First-principles data

Formula & Symmetry & System & lab value & Functional & Remark & Result \\
\hline
barium aluminum tantalate (Ba$_2$AlTaO$_6$) & P4/mmm, #123 & - & - & r²SCAN & doubtful & electron effective mass 0.44 electron masses \\
Ge$_2$Pb$_3$C$_3$Sn$_2$ & P3m1, #156 & - & - & MACE-MPA-0 (machine-learned potential) & - & bulk modulus 61 GPa \\
1T-hafnium diselenide & P-3m1, #164 & -1.5% isotropic strain within the (0001) plane & - & PBE+D3(BJ) & without LO-TO splitting & highest zone-center phonon 228 cm⁻¹ \\
CoNiGeSi & P21 & - & - & PW91 & - & calculated band gap 0.0 eV \\
TiRuIrAl intermetallic & P4mm, #99 & under uniaxial strain of +1% in the [110] direction & - & GGA-PBE & without LO-TO splitting & highest zone-center phonon 396 cm⁻¹ \\
NbZr$_3$O$_8$ (niobium zirconium oxide) & I4/mmm, #139 & - & - & SevenNet-l3i5 (machine-learned potential) & - & volume 11 Å³ per atom \\
ordered Ga$_{0.5}$Al$_{0.5}$As$_{0.5}$Sb$_{0.5}$ & R3m, #160 & under uniaxial strain of +1% in the [0001] direction & - & GGA-PBEsol & - & lowest optical phonon at the zone centre (negative if imaginary) 54.23 cm⁻¹ \\
wurtzite GaAs & P63mc & -2.25% uniaxial strain along [11-20] & GaAs (P63mc): highest zone-centre phonon 267 cm⁻¹ (nanostructure, Raman scattering at room temperature) & GFN1-xTB (tight binding) & without LO-TO splitting & highest zone-center phonon 225 cm⁻¹ \\
Bi$_2$CuSn intermetallic & C2/m, #12 & at 0.5 gigapascals & - & GGA-PBEsol & - & lattice constant b 4.096 Å; lattice constant c 8.947 Å; density 10.05 g/cm³; mean distance to the nearest neighbour 2.892 Å; mean distance from the Bi site to its 3 nearest neighbours 2.772 Å \\
Mg3ZnO4 & Cmmm & -0.8% uniaxial strain along [010] & - & GW (G0W0@PBE) & - & calculated band gap 5.3 eV \\
Ba2TiPbO6 & I4/m & on the lattice of Ba2ZrPbO6 & - & GGA-PBEsol & doubtful & static dielectric constant 199 \\
Ta3NbO10 & Pm & - & - & MACE-MPA-0 (machine-learned potential) & - & volume 14 Å³ per atom \\
ordered In$_{0.5}$Al$_{0.5}$P$_{0.5}$Sb$_{0.5}$ & Pmm2, #25 & - & - & GGA-PBEsol & - & shear modulus (Hill average) 29.36 GPa; Young's modulus (Hill average) 75.66 GPa; Poisson's ratio (Hill average) 0.289; Vickers hardness (empirical estimate) 4.433 GPa; longitudinal speed of sound in a polycrystal 4.669 km/s \\
orthorhombic silicon diselenide & Ibam, #72 & -0.5% isotropic strain within the (100) plane & - & r²SCAN+D3(BJ) & - & calculated smallest direct gap 2.265 eV \\
B2 RhAl & Pm-3m & - & - & LDA & - & volume 13 Å³ per atom \\
ordered Sn$_{0.25}$Si$_{0.75}$ & P3m1, #156 & -0.8% isotropic strain within the (0001) plane & - & PW91 & - & volume 24 Å³ per atom \\
HfTiCN & P4/mmm, #123 & - & - & PW91 & - & formation energy -1.4 eV per atom \\
indium monosulfide (InS) & P-6m2, #187 & - & InS (Pnnm): volume 23.29 Å³/atom (diffraction) & PET-OMat-S+D3(BJ) (machine-learned potential) & - & volume 26 Å³ per atom \\
HfZrVN$_3$ (hafnium zirconium vanadium nitride) & P-3m1, #164 & P-3m1 site ordering, fraction of unlike pairs = 0% & - & GGA-PBE & - & calculated band gap 0.0 eV \\
NiPdRh$_4$S$_8$ (nickel palladium rhodium sulfide) & F-43m, #216 & +1.2% isotropic strain within the (001) plane & - & GGA-PBEsol & - & density of states within about 0.4 eV of the Fermi level 0.621 states/eV per atom \\
2H-tungsten telluride & - & - & - & rev-vdW-DF2 & without LO-TO splitting & highest zone-center phonon 239 cm⁻¹ \\
SnPtS2Se2 & P2/m & - & - & PBE+D3(BJ) & - & calculated smallest direct gap 0.610 eV \\
Hf$_2$WTiO$_8$ (hafnium tungsten titanium oxide) & C2/m, #12 & -0.8% isotropic strain within the (010) plane & - & PET-MAD-S 1.6 (machine-learned potential) & - & energy relative to the unstrained cell 1.393 meV/atom; mean in-plane stress, positive in tension -2.249 GPa \\
rock-salt InAs & Fm-3m & +1.6% uniaxial strain along [110], other dimensions held & unstrained InAs (zinc blende, F-43m): band gap 0.36 eV & WC & - & calculated band gap 0.0 eV \\
TaWSe$_3$Te & P3m1, #156 & - & - & rVV10 & - & formation energy -0.5 eV per atom \\
ordered Sn$_{0.5}$Ge$_{0.5}$Si$_2$N$_4$ & Pm, #6 & - & - & GFN1-xTB (tight binding) & - & electron effective mass 0.99 electron masses \\
ordered In$_{0.75}$Al$_{0.25}$P & P-43m, #215 & (001) plane strained biaxially by +2.4%, remaining dimensions unchanged & - & r²SCAN & - & lowest optical phonon at the zone centre (negative if imaginary) 73.51 cm⁻¹; mean electronic relative permittivity 9.265 \\
ordered W$_{0.5}$Mo$_{0.5}$O$_3$ & P4cc, #103 & - & - & SevenNet-0 (machine-learned potential) & without LO-TO splitting & highest zone-center phonon 1031 cm⁻¹ \\
Ag$_2$CuSn intermetallic & I-4m2, #119 & - & - & GGA-PBEsol & - & volume 17 Å³ per atom \\
mcconnellite (cuprous chromite) & - & - & - & r²SCAN & not the ground state & magnetic moment 0.8 μB per atom \\
ordered PbS$_{0.25}$Se$_{0.25}$Te$_{0.5}$ & Pmm2, #25 & (010) plane strained biaxially by +1.6%, remaining dimensions unchanged & - & GFN1-xTB (tight binding) & - & energy relative to the unstrained cell 9.358 meV/atom; mean in-plane stress, positive in tension 3.147 GPa \\
ZrSn$_3$Se$_8$ (zirconium tin selenide) & P-3m1, #164 & - & - & rVV10 & - & volume 27 Å³ per atom \\